First-principles data

HSE06 run on B3 zinc monoxide, +3.38% [001]/[110] shear strain finished: computed band gap = 2.18 eV [measured: unstrained ZnO (zinc blende, F-43m): band gap 3.27 eV]
evGW@r²SCAN run on InSb3STe2Se3 (space group Cm) finished: computed band gap = 0.61 eV
LDA run on Li3MoS3F3 (space group R3) finished: computed band gap = 0.51 eV
HSE06 run on ZrIrP (space group F-43m) finished: computed band gap = 1.60 eV
r2SCAN run on CaAlSi (space group Imma) finished: computed band gap = 0.00 eV [measured: CaAlSi (P-6m2): band gap 0 eV (a metal, no gap)]
HSEsol run on SnS2 (space group I-42d) finished: computed band gap = 2.87 eV [measured: SnS2 (hexagonal, P-3m1): band gap 2.3 eV]
HSE06 run on Mg3ZnO (space group Pm-3m) finished: computed band gap = 0.00 eV
LDA run on Al4NPAs2 (space group Pm) finished: computed band gap = 0.00 eV
PBEsol+DMFT run on SrFe2PAs (space group I4mm) finished: computed band gap = 0.00 eV
MN12-L run on CrB-type vanadium monoboride (space group Cmcm), -0.8% uniaxial deformation along [010] finished: computed band gap = 0.00 eV [measured: unstrained VB (Cmcm): band gap 0 eV (metallic, no gap)]
LDA run on Pb6CdSTe6 (space group R3m), +1.5% biaxial strain in (0001), no Poisson relaxation finished: computed band gap = 0.55 eV
HSE06 run on AlCd (space group P-6m2), superlattice with a 1 + 1 repeat finished: computed band gap = 0.00 eV
HSE12s run on ordered Hf0.5Ti0.5Ir3 (space group Fm-3m) finished: computed band gap = 0.00 eV
HISS run on Al3InP2Sb2 (space group Cm) finished: computed band gap = 1.36 eV
GLLB-SC run on CsAu2RhCl6 (space group R-3), at 6 GPa finished: computed band gap = 2.47 eV
LAK run on GaAl3As3Sb (space group Amm2) finished: computed band gap = 0.71 eV
HSE06 run on CaAs2 (space group Cmcm) finished: computed band gap = 0.00 eV
RS-DDH run on beta-beryllium monoxide, +2.4% isotropic strain within the (100) plane finished: computed band gap = 10.20 eV [measured: unstrained BeO (P63mc): band gap 10.6 eV]
PBEsol+SOC run on Ge5S2Se2Te (space group R3m) (remark: doubtful: the gap is so narrow that the bands may be crossed or inverted) finished: computed band gap = 0.04 eV
WC run on wurtzite carborundum, +1.6% uniaxial deformation along [1-100] finished: computed band gap = 2.15 eV [measured: unstrained SiC (2H, P63mc): band gap 3.3 eV (298 K, indirect, approximate)]
HSE06 run on rubidium hexafluorotantalate(V) (space group Fm-3m), -1% uniaxial deformation along [001] finished: computed band gap = 8.80 eV
HSE06 run on Zr3VC2N2 (space group P-6m2) finished: computed band gap = 0.00 eV
HSE06 run on ScTi3N4 (space group Pm-3m), fixed ScHf3N4 cell finished: computed band gap = 0.00 eV
LDA run on ordered Ga0.75Al0.25N (space group P3m1), +1.2% isotropic strain within the (0001) plane finished: computed band gap = 2.45 eV [measured: Ga0.75Al0.25N (alloy): optical gap 4.2 eV (film, nanostructure, 10 K, approximate absorption edge, waveguide layer in GaN quantum dot heterostructure, photoluminescence excitation)]